| formula | space group | system | measured | functional | calculated band-gap energy [eV] |
|---|---|---|---|---|---|
| monoclinic AuCAs | Pm, #6 | - | - | r2SCAN+rVV10 | 0.00 |
| orthorhombic BaCu2S2 | Pnma, #62 | - | band gap 2.3 eV (α) | DD-r2SCANH with spin-orbit coupling | 2.10 |
| Mn2GeO4 | I-42d | - | - | DFT-HSE06 | 3.21 |
| monoclinic Ga2NbO5 | Cc, #9 | - | - | DFT-r2SCAN | 2.76 |
| trigonal TlAgPb2Te2 | P3m1, #156 | - | - | HSE06 with spin-orbit coupling | 0.44 |
| tetragonal GeS2 | I4_1/a, #88 | - | GeS2 (amorphous): optical gap 3.07 eV | DFT-HSE06 | 3.98 |
| As2O5 | P41212 | start: HSE06 | - | GW (G₀W₀@HSE06) | 5.14 |
| YNb3C3 | P1 | - | - | DFT-r2SCAN | 0.00 |
| MgTa2O4 | Pm | no spin | - | DFT-r2SCAN | 0.14 |
| LiFeP2O7 | C2 | - | LiFeP2O7 (P21): optical gap 2.58 eV (single crystal, absorption edge in optical transmission) | r2SCAN+U | 2.96 |
| monoclinic InVO4 | P2_1/m, #11 | - | - | DFT-r2SCAN | 2.07 |
| Bi2ZnTiO6 | Cm | - | - | G0W0 with spin-orbit coupling | 4.19 |
| monoclinic Zn2ZrGeN4 | Pc, #7 | - | - | DFT-r2SCAN | 1.76 |
| rhombohedral HgGeTe2 | R-3m, #166 | - | - | DFT-HSE06 | 0.00 |
| tetragonal ScAsO4 | I4_1/a, #88 | - | - | DD-r2SCANH with spin-orbit coupling | 6.64 |
| β-InSe | - | - | band gap 1.28 eV | DD-r2SCANH with spin-orbit coupling | 1.50 |
| Cs2CoO3 | Cmcm | - | - | DFT-HSE06 | 3.05 |
| orthorhombic Li4Mn4CN2S | Pnc2, #30 | - | - | DFT-HSE06 | 0.32 |
| Ti2TaN2 | P4/nmm | - | - | DFT-r2SCAN | 0.00 |
| orthorhombic Si3BP5 | P222, #16 | - | - | r2SCAN+rVV10 | 0.00 |
| GeSe2S | Cc | - | - | DFT-HSE06 | 2.31 |
| tetragonal BaV2OTe2 | P4/mmm, #123 | - | - | DFT-HSE06 | 0.36 |
| orthorhombic Sc2RhIr11Sn2B2 | Pmm2, #25 | - | - | DFT-r2SCAN | 0.00 |
| tetragonal KMn4As3 | P4/mmm, #123 | - | - | DFT-r2SCAN | 0.66 |